{"formula": "EuRh₂", "sg": "No. 227", "case": "(001) plane strained biaxially by -1.2%", "xc": "r²SCAN", "atomic volume [Å^3/atom]": 18, "observed": "unstrained EuRh2 (Fd-3m): volume = 17.73 Å³/atom (diffraction)"}
{"formula": "YInCu₂Te₄", "sg": "No. 10", "xc": "AM05", "atomic volume [Å^3/atom]": 27}
{"formula": "Sr₆Pt₂Au", "sg": "No. 162", "case": "(0001) plane strained biaxially by -2.4%", "xc": "MS-PBEl", "atomic volume [Å^3/atom]": 39}
{"formula": "Y4Ag3Cd", "sg": "P4/mmm", "xc": "r²SCAN", "atomic volume [Å^3/atom]": 24}
{"formula": "WRu3", "sg": "Pm-3m", "xc": "GGA-PBEsol", "atomic volume [Å^3/atom]": 14}
{"formula": "C₁₂H₁₆Cl₂AgN₄O₈", "sg": "No. 2", "xc": "DFT-LDA", "atomic volume [Å^3/atom]": 9}
{"formula": "HfNiSi₃", "sg": "No. 10", "case": "(100) plane strained biaxially by +0.8%", "xc": "r²SCAN", "atomic volume [Å^3/atom]": 15}
{"formula": "Cr3Si-type Mo₃Sn", "xc": "r²SCAN", "atomic volume [Å^3/atom]": 17}
{"formula": "Ge₆Se₅Te", "sg": "No. 12", "xc": "r²SCAN", "atomic volume [Å^3/atom]": 24}
{"formula": "Fe₉Al₈In₄", "sg": "No. 1", "case": "(100) plane strained biaxially by +2.25%", "xc": "r²SCAN", "remark": "doubtful", "atomic volume [Å^3/atom]": 15}
{"formula": "HfVS₄", "sg": "No. 12", "xc": "rev-vdW-DF2", "atomic volume [Å^3/atom]": 20}
{"formula": "TiIrCuAl₅", "sg": "No. 156", "case": "(0001) plane strained biaxially by +2%", "xc": "PET-OMAD-S (machine-learned potential)", "atomic volume [Å^3/atom]": 16}
{"formula": "Zr4VCrN6", "sg": "C2/m", "xc": "MACE-MPA-0 (machine-learned potential)", "atomic volume [Å^3/atom]": 11}
{"formula": "Ga4AlB3P8", "sg": "Pmm2", "xc": "PET-OMat-S (machine-learned potential)", "atomic volume [Å^3/atom]": 17}
{"formula": "MnCuCo₄Sn₂", "sg": "No. 123", "case": "(001) plane strained biaxially by +1.5%", "xc": "HISS", "remark": "doubtful: it relaxed to a cell whose proportions differ from the given one's by over 8%", "atomic volume [Å^3/atom]": 15}
{"formula": "ordered Hf₀.₂₅Zr₀.₂₅Ti₀.₅SSe", "sg": "No. 12", "case": "P = 2 GPa", "xc": "rVV10", "atomic volume [Å^3/atom]": 22}
{"formula": "SrPd5Ga2", "sg": "Immm", "case": "-2.4% biaxial strain in the (100) plane", "xc": "GGA-PBEsol", "atomic volume [Å^3/atom]": 17}
{"formula": "NbMnPd₆", "sg": "No. 123", "case": "P = 10 GPa", "xc": "SevenNet-l3i5 (machine-learned potential)", "atomic volume [Å^3/atom]": 15}
{"formula": "Sc₂Ni₉Ga", "sg": "No. 123", "case": "(001) plane strained biaxially by +1.2%", "xc": "HSE", "remark": "doubtful: the cell isn't fully relaxed", "atomic volume [Å^3/atom]": 12}
{"formula": "CaHgZnSi₂", "sg": "No. 119", "xc": "HISS", "atomic volume [Å^3/atom]": 20}
{"formula": "Pt₅Al₆", "sg": "No. 71", "xc": "TM", "atomic volume [Å^3/atom]": 15}
{"formula": "Sc₂InO", "sg": "No. 166", "xc": "GGA-PBEsol", "atomic volume [Å^3/atom]": 16}
{"formula": "NiAg4Al5", "sg": "P3m1", "case": "-1% biaxial strain in the (0001) plane", "xc": "r²SCAN", "atomic volume [Å^3/atom]": 15}
{"formula": "Co5CuTi6", "sg": "Cmmm", "xc": "MACE-MPA-0 (machine-learned potential)", "atomic volume [Å^3/atom]": 13}